When CaBe2Ge2-type YIr2Si2 (compare: structure) is calculated with RPBE, the volume in RPBE is 17.08 Å³ per atom and the formation energy in RPBE is -1.041 eV per atom. Measurements on it find a volume of 16.12 Å³/atom (293 K, diffraction). We ran RPBE on LiZn2GaO4 (Pc) (compare: mixture) and found that its volume in RPBE is 12.14 Å³ per atom and its formation energy in RPBE is -1.599 eV per atom. We ran RPBE on WAl12 (Im-3) (compare: mixture) and found that its volume in RPBE is 17.11 Å³ per atom and its formation energy in RPBE is -0.073 eV per atom. We ran RPBE on Ba2Sc2O5 (Ima2) (compare: mixture) and found that its volume in RPBE is 17.11 Å³ per atom and its formation energy in RPBE is -2.965 eV per atom. When K3Bi4Te8 (P-3m1) (compare: mixture) is calculated with RPBE, the volume in RPBE is 39.37 Å³ per atom and the formation energy in RPBE is -0.488 eV per atom. We ran RPBE on LuRe2BC (Cmcm) (compare: mixture) and found that its volume in RPBE is 13.50 Å³ per atom and its formation energy in RPBE is -0.351 eV per atom. We ran RPBE on Cu3Te2 (P4/nmm) (compare: elements) and found that its volume in RPBE is 25.21 Å³ per atom and its formation energy in RPBE is -0.028 eV per atom. We ran RPBE on BaLa2MgO5 (I4/mcm) (compare: mixture) and found that its volume in RPBE is 16.23 Å³ per atom and its formation energy in RPBE is -2.844 eV per atom.